With MACE-MPA-0 (machine-learned potential), we obtain for Pt2Ru2GeSi3 (space group Pm) a formation energy of -0.58 eV atom⁻¹. Calculations on P (space group Im-3m, cubic) with PBEsol+D3(BJ) yield a calculated VBM–CBM gap of 0.00 eV. When P (black phosphorus, Cmce) is measured, the band gap is 0.31 eV (300 K). Calculations on Ce2CuRuSi2 (space group P-4m2) (-0.75% biaxial strain in the (001) plane) with DFT (PBEsol) yield a net magnetic moment μ of 0.20 μ_B/atom. Calculations on K2TaAlO6 (potassium tantalum aluminum oxide) (space group Fm-3m, cubic) with DFT-LDA yield a density of states within about 0.2 eV of the Fermi energy of 0.593 states/eV per atom. Calculations on C2H5F6N2Sb (space group P2_1/c, monoclinic) with rVV10 yield a calculated direct band gap of 4.545 eV. Calculations on As2S3 (space group Pnma, orthorhombic) with rev-vdW-DF2 yield a volume per atom of 21.4 A^3/atom. In the lab, As2S3 (P21/c) shows a volume of 23.38 Å³/atom (diffraction). With DFT-LDA, we obtain for Mg8SeTe7 (space group Pmm2) (+1.5% uniaxial strain along [010]) a hole eff. mass (directional harmonic avg.) of 0.383 m₀. Calculations on Cs2K4I5Br (space group Amm2, orthorhombic) (+5.4% shear strain between [001] and [010]) with HSE06 hybrid DFT yield a calculated VBM–CBM gap of 4.75 eV. With G0W0+BSE, we obtain for CN (space group Pnnm, orthorhombic) a n_BSE(589 nm) of 2.186. Measurements on CN (Pbca) find a refractive index of 1.462 (film, at 670 nm, 100 K, two-laser interferometry). Calculations on ordered Ba0.5Ca0.5CoO4 (space group C2, monoclinic) (on the lattice of BaCaIr2O8) with r2SCAN meta-GGA yield a net magnetic moment μ of 0.17 μ_B/atom. With vdW-DF, we obtain for the Ca-Co-Ir-Pb compound Ca4Co3Ir3Pb2 (space group R-3m, rhombohedral) (+3% biaxial strain in the (0001) plane, other dimensions held) a net magnetic moment μ of 0.33 μ_B/atom. With HSE06 hybrid DFT, we obtain for Ag2ZnGeSSe3 (space group Cm) a mass density of 5.341 g/cm^3, an average nearest-neighbor distance of 2.387 Å, a lattice parameter along the a axis of 7.831 Å, a unit cell dimension b of 7.952 Å, a c-axis lattice parameter of 7.336 Å and a lattice angle β of the conventional cell of 122.0 degrees. Calculations on Ga2AlAsP2 (space group C2221) with r2SCAN meta-GGA yield a static dielectric constant of 11.2. Calculations on the Fe-Ni-Cu compound FeNiCu2 (space group I-4m2, tetragonal) (on the lattice of FePtCu2) with HSEsol yield a calculated VBM–CBM gap of 0.00 eV. Calculations on the Rh-Co compound Rh5Co (space group P-3m1, trigonal) with MACE-MPA-0 (machine-learned potential) yield a Voigt–Reuss–Hill shear modulus of 137.9 GPa, a Young's modulus E in the Hill approximation of 353.3 GPa, a second-order elastic constant C11 of 484.5 GPa, a second-order elastic constant C12 of 183.1 GPa, a second-order elastic constant C13 of 151.5 GPa and a second-order elastic constant C33 of 480.3 GPa. Calculations on FeS (iron sulfide) (space group P-6m2, hexagonal) (on the lattice of TiS) with DFT (PBEsol) yield a polycrystalline longitudinal elastic wave velocity v_l of 4.804 km s⁻¹, a transverse elastic wave velocity in the polycrystal of 2.824 km s⁻¹ and a θ_D from elastic constants of 383.8 K. Experimentally, unstrained FeS (tetragonal anti-PbO type, P4/nmm) has a Debye temperature of 257 K (single crystal, calorimetric, relaxation calorimetry). With PET-MAD-S 1.6 (machine-learned potential), we obtain for PtP (space group R-3m) (-4.5% biaxial strain in the (0001) plane) an energy relative to the unstrained structure of 35.09 meV per atom and an avg. in-plane stress (+ = tension) of -6.359 GPa. Calculations on Pt3AgIn2 (space group P4/mmm) with HSE06 hybrid DFT yield a density of states within about 0.2 eV of the Fermi energy of 0.295 states/eV per atom. With DFT (PBEsol), we obtain for the Ir-In compound IrIn2 (space group Fm-3m, cubic) (remark: without LO-TO splitting) a top zone-centre optical mode of 151 1/cm. With PET-MAD-S 1.6 (machine-learned potential), we obtain for the Ta-V-Mo compound Ta2VMo5 (space group I4/mmm, tetragonal) a bulk elastic modulus of 176 GPa. With MACE-MPA-0 (machine-learned potential), we obtain for ordered Mo0.5W0.5RuCo2 (space group Amm2, orthorhombic) a softest optical mode frequency at q = 0 (negative if unstable) of 97.31 1/cm. Calculations on Ba3SnS4 (space group Pmm2) with SevenNet-0 (machine-learned potential) (remark: without LO-TO splitting) yield a top zone-centre optical mode of 215 1/cm. Calculations on Ti4NbN5 (titanium niobium nitride) (space group I4/mmm, tetragonal) with MACE-MPA-0 (machine-learned potential) yield a bulk elastic modulus of 256 GPa. With SOGGA, we obtain for CaAuLi3 (space group I4mm) a formation energy of -0.26 eV atom⁻¹. Calculations on Pb3Ag2Zn2P4 (space group P-3m1) with BLYP yield a density of states within about 0.4 eV of the Fermi energy of 0.166 states/eV per atom. Calculations on the Co-Cu compound CoCu15 (space group P-6m2, hexagonal) with PBEsol+SOC yield a density of states within about 0.4 eV of the Fermi energy of 0.552 states/eV per atom, a max. atomic spin moment m_s of 0.978 Bohr magnetons and a largest absolute orbital contribution to an atom's magnetic moment of 0.100 Bohr magnetons. With SevenNet-0 (machine-learned potential), we obtain for Cr3NiSi4 (space group R3) a bulk elastic modulus of 160 GPa. Calculations on SrIn2O4 (strontium indium oxide) (space group C2/m, monoclinic) with rev-vdW-DF2 (remark: doubtful: it relaxed to a cell whose proportions differ from the given one's by over 8%) yield a volume per atom of 14.0 A^3/atom. In experiments on SrIn2O4 (Pnma), the volume is 13.10 Å³/atom (diffraction). With MACE-MPA-0 (machine-learned potential), we obtain for VTa3C3Si (space group R3m, rhombohedral) (remark: without LO-TO splitting) a top zone-centre optical mode of 617 1/cm. With r²SCAN+D3(BJ), we obtain for HfTi2Te6 (hafnium titanium telluride) (space group P-31m, trigonal) (P-31m order with 67% unlike pairs) a density of states within about 0.4 eV of the Fermi energy of 0.426 states/eV per atom. Calculations on the Nb-Ti-V compound Nb2Ti3V4 (space group P-3m1, trigonal) (-1% biaxial strain in the (0001) plane) with DFT (PBEsol) yield a volume per atom of 15.0 A^3/atom. With LDA (VWN), we obtain for ordered Nb0.75Ta0.25Ti (space group P4/mmm, tetragonal) a density of states within about 0.2 eV of the Fermi energy of 1.964 states/eV per atom.